Crystal & Space group & System & Theory & Remark & Atomic volume [Å3/atom] & lab value \\
\hline
Ti2Ga2SnGe & P4mm & -1% uniaxial strain along [110] & PBEsol & - & 17.5 & - \\
In3AsSb2 & I-4m2 & - & PBEsol & - & 32.5 & - \\
layered hexagonal AlN & P63/mmc & +1.5% biaxial strain in the (10-10) plane & r2SCAN & - & 9.9 & unstrained AlN (P63mc): volume 10.43 Å³/atom (diffraction) \\
Hf2W2N5 & C2/m & +3% biaxial strain in the (001) plane & PET-OMat-S (machine-learned potential) & - & 11.9 & - \\
NiAs-type CrSe & - & - & PBE & not the ground state & 18.8 & volume 17.97 Å³/atom (diffraction) \\
HfCu & P$\bar{6}$m2, hexagonal & - & PBE & - & 17.7 & - \\
Fe$_{6}$Co$_{6}$PtNi & P4mm, tetragonal & uniaxial [100] strain of +3% & PBE & - & 11.9 & - \\
Sr$_{2}$CaF$_{6}$ & Immm, orthorhombic & - & PBEsol & - & 15.0 & - \\
Y$_{2}$BiO$_{2}$ & I4/mmm, tetragonal & +0.75% biaxial strain parallel to (001) & LDA & - & 19.2 & - \\
In$_{3}$PSb$_{2}$ & Fmmm, orthorhombic & - & PBE & doubtful: the cell's symmetry or starting geometry may have kept it from a lower structure & 26.6 & - \\
In$_{4}$PBi$_{3}$ & Amm2, orthorhombic & uniaxial [010] strain of -0.5% & LDA & - & 26.3 & - \\
GaSb-I & - & - & MACE-MPA-0 (machine-learned potential) & - & 29.8 & - \\
Na3As-type Na$_{3}$Sb & - & external pressure of 6 GPa & PET-OMAD-S (machine-learned potential) & - & 23.6 & Na3Sb (P63/mmc) at ambient pressure: volume 29.48 Å³/atom (diffraction) \\
Mg$_{3}$ZnO$_{4}$ & R$\bar{3}$m, rhombohedral & - & LDA & - & 9.1 & - \\
CsHg$_{4}$As$_{3}$ & P4/mmm, tetragonal & - & PBE & - & 29.2 & - \\
HfZrNb$_{2}$Se$_{8}$ & P2/m, monoclinic & - & PBE & - & 22.0 & - \\
RbLaSn$_{2}$O$_{6}$ & I$\bar{4}$2m, tetragonal & - & SevenNet-l3i5 (machine-learned potential) & - & 14.0 & - \\
Sr2TaSnO6 & Fm-3m & - & PBE & - & 14.7 & - \\
HfTiO4 & Pmn21 & - & PBE & - & 18.9 & - \\
ZrRu$_{3}$C & Pm$\bar{3}$m, cubic & external pressure of 6 GPa & PBE+rVV10L & - & 13.3 & - \\
rock salt MgS & - & +2.25% biaxial strain parallel to (111) & PET-OMat-S (machine-learned potential) & - & 18.4 & unstrained MgS (Fm-3m): volume 17.61 Å³/atom (diffraction) \\
CuCo$_{5}$Te$_{8}$ & F$\bar{4}$3m, cubic & - & PET-OMat-S (machine-learned potential) & - & 21.6 & - \\
Ta2O5 & Pmm2 & -3% biaxial strain in the (001) plane & PBE & - & 12.3 & unstrained Ta2O5 (Pmmm): volume 12.73 Å³/atom (diffraction) \\
Y$_{2}$Al$_{3}$N$_{5}$ & Immm, orthorhombic & - & PET-MAD-S 1.6 (machine-learned potential) & - & 11.1 & - \\
Ti$_{3}$Pd$_{3}$Ga$_{2}$B & Amm2, orthorhombic & - & PET-OMat-S (machine-learned potential) & - & 14.6 & - \\
InTe & P6$_{3}$/mmc, hexagonal & -2.4% biaxial strain parallel to (0001) & PBEsol+D3(BJ) & - & 32.1 & unstrained InTe (Fm-3m): volume 29.22 Å³/atom (diffraction) \\
Cu$_{3}$Sn & P6$_{3}$/mmc, hexagonal & uniaxial [1$\bar{1}$00] strain of +1.5% & MACE-MPA-0 (machine-learned potential) & - & 14.6 & unstrained Cu3Sn (Cmcm): volume 14.29 Å³/atom (293 K, diffraction) \\
Hg & P6$_{3}$/mmc, hexagonal & - & PBEsol & - & 23.7 & Hg (P21/c): volume 45.13 Å³/atom (diffraction) \\
MnGeO$_{3}$ & R3c, rhombohedral & - & PET-OMat-S (machine-learned potential) & - & 10.4 & MnGeO3 (Pbca): volume 12.07 Å³/atom (diffraction) \\
WMoN$_{2}$ & Pnnm, orthorhombic & - & PET-MAD-S 1.6 (machine-learned potential) & doubtful: the cells may differ in a second way, such as a distortion that only some of them made, so their differences needn't come from the stated change & 10.0 & - \\
HfZr$_{2}$TiO$_{8}$ & C222, orthorhombic & +3.6% biaxial strain parallel to (001) & PW91 & - & 14.2 & - \\
Zr$_{2}$Al$_{3}$C$_{4}$ & P6$_{3}$/mmc, hexagonal & - & MACE-MPA-0 (machine-learned potential) & - & 12.1 & - \\